Calculated properties

We ran vdW-DF-cx on Br1 I2 Ti1 (No. 40) (+3% axial strain along [010] at fixed cross-section) (remark: doubtful: the k-mesh, or the interpolation on it, may be too coarse) and found that its mean density of states in a window of roughly ±0.2 eV centred on E_F is 1.198 states/eV per atom, its spin polarization near the Fermi level is 83.65 % and its maximum site-projected spin moment is 0.455 μ_B.

We ran PBEsol on In1 Rh7 (No. 225) and found that its V/N is 14 Å^3/atom.

We ran AM05 on Cd7 Cu1 (No. 65) and found that its mean density of states in a window of roughly ±0.2 eV centred on E_F is 0.285 states/eV per atom.

When As1 Mn1 S4 (No. 12) (++− spin pattern) is calculated with r2SCAN+rVV10, the total magnetic moment per atom is 0.1 μB/atom.

We ran HSE06 on In2 Pd3 Sn3 (No. 166) (remark: without LO-TO splitting) and found that its highest optical phonon frequency at Γ is 235 cm-1.

When Al4 As4 Ga1 P1 (No. 44) is calculated with r2SCAN, the bulk modulus K is 79 GPa.

When thortveitite (Sc2Si2O7) (C2/m) (at 5 GPa) is calculated with r2SCAN, the reciprocal of the direction-averaged inverse hole effective mass is 2.830 mₑ.

When Ni1 O6 Pt1 Sr2 (No. 164) is calculated with PBEsol, the calculated density is 6.755 g/cc, the mean nearest-neighbour distance is 2.049 Å, the a-axis lattice constant is 5.380 Å, the lattice parameter c is 5.149 Å and the average first-shell bond length around the Sr site is 2.931 Å.

When Cd1 Pb1 Se1 Te1 (No. 156) is calculated with WC, the computed E_g^dir is 1.050 eV.

We ran SevenNet-l3i5 (machine-learned potential) on Ba3 Cl14 Sr1 Zn3 (No. 157) and found that its bulk modulus K is 31 GPa.

We ran OFR2 on Co1 La1 Sn6 (No. 123) (at p = 1.5 GPa) and found that its mean density of states in a window of roughly ±0.2 eV centred on E_F is 0.803 states/eV per atom.

We ran GLLB-SC on Mg1 Se6 Zn5 (No. 156) and found that its electron effective mass is 0.13 mₑ.

We ran PBEsol on Co9Cu5 (Amm2) (+3.6% biaxial strain in the (001) plane, other dimensions held) and found that its total magnetic moment per atom is 1.1 μB/atom.

When Y6ScAlN8 (P2/m) is calculated with SOGGA11-X, the computed E_g^dir is 2.885 eV and the median optical transition energy is 8.525 eV.

When cubic Mn3Ga (Fm-3m) is calculated with r2SCAN, the total magnetic moment per atom is 0.9 μB/atom. In experiments on Mn3Ga (cubic D0_3, Fm-3m), the saturation moment per atom is 0.133 μB (film, 300 K, on V-buffered MgO, possible atomic disorder).

We ran PET-OMAD-S (machine-learned potential) on Pb4Sn3S6Se (Cm) and found that its lowest ω_opt(Γ) (< 0 if imaginary) is 33.41 cm-1.

When Al3B2Sb5 (I-4m2) (-4.5% biaxial strain in the (001) plane) is calculated with HSE06, the computed E_g^dir is 0.819 eV and the mean in-plane normal stress in the tension-positive convention is -6.523 GPa.

We ran PBEsol on Cu2 Si1 Te4 Zn1 (No. 39) and found that its strong-absorption onset (α = 10 μm⁻¹) is 1.281 eV, its R(589 nm) is 37.71 %, its 589 nm refractive index is 3.772, its extinction coefficient k at 589 nm is 1.204, its 193 nm refractive index is 1.423 and its extinction coefficient k at 193 nm is 2.252.

When ordered Zr0.5Ti0.5Te2 (No. 10) (uniaxially strained by +2% along [001]) is calculated with r2SCAN+D3(BJ), the mean density of states in a window of roughly ±0.2 eV centred on E_F is 0.306 states/eV per atom, the ΔE vs. the undeformed cell is 2.687 meV/atom and the uniaxial stress σ (positive in tension) is 1.510 GPa.

We ran SevenNet-0 (machine-learned potential) on Ge1 La2 Pd4 Sb3 (No. 115) and found that its V/N is 22 Å^3/atom.

We ran LDA on TiNi3SiGe (P-6m2) (at 2 GPa) and found that its mean density of states in a window of roughly ±0.2 eV centred on E_F is 0.710 states/eV per atom.

When wurtzite-stannite Cu2ZnSnSe4 is calculated with r2SCAN, the ΔH_f is -0.5 eV atom⁻¹. Experiment gives Cu2ZnSnSe4 (I-4) a formation enthalpy of -392 kJ/mol (calorimetry of direct synthesis from the elements).

We ran BEEF-vdW on Co2 Fe3 Mn3 Pt2 (No. 99) (lattice fixed to that of Mn3Fe3Co2Ni2) (remark: doubtful) and found that its mean density of states in a window of roughly ±0.2 eV centred on E_F is 1.212 states/eV per atom, its spin polarization near the Fermi level is 16.03 % and its maximum site-projected spin moment is 2.535 μ_B.

We ran r2SCAN on Ti2 V6 Zr1 (No. 12) (at p = 10 GPa) and found that its V/N is 14 Å^3/atom.

When Ag2 Cl6 Re1 (No. 225) is calculated with SCAN, the V/N is 23 Å^3/atom. Measurements on Ag2 Cl6 Re1 (R-3) find a volume of 23.19 Å³/atom (293 K, diffraction).

We ran TM on Co8 Ga1 Nb2 Ni1 (No. 156) and found that its total magnetic moment per atom is 0.6 μB/atom.

We ran rVV10 on C4H4Cl2 (No. 2) (at p = 4.5 GPa) and found that its computed band gap is 1.9 eV.

When Li1 Ni2 (No. 62) (lattice fixed to that of MgNi2) is calculated with r2SCAN, the total magnetic moment per atom is 0.4 μB/atom.

We ran r2SCAN+rVV10 on C4H12Cl2CoN20 (P4nc) (at 16 GPa) and found that its maximum site-projected spin moment is 0.852 μ_B.

We ran PET-OMat-S (machine-learned potential) on ordered PbTe0.5S0.5 (No. 123) (remark: without LO-TO splitting) and found that its highest optical phonon frequency at Γ is 81 cm-1.

When Ba4 Sn1 (No. 87) is calculated with HSE06, the stiffness matrix element C33 is 34.17 GPa, the stiffness matrix element C44 is 9.68 GPa, the Poisson's ratio (Voigt–Reuss–Hill average) is 0.257, the longitudinal sound speed in the polycrystalline material is 2.249 km s⁻¹, the transverse elastic wave velocity in the polycrystal is 1.287 km s⁻¹ and the Debye characteristic temperature from elastic data is 111.9 K.

We ran HSE06 on Al3 O14 Sb1 Si2 Sr3 (No. 150) (biaxially strained by +1.5% in the (0001) plane) and found that its V/N is 13 Å^3/atom.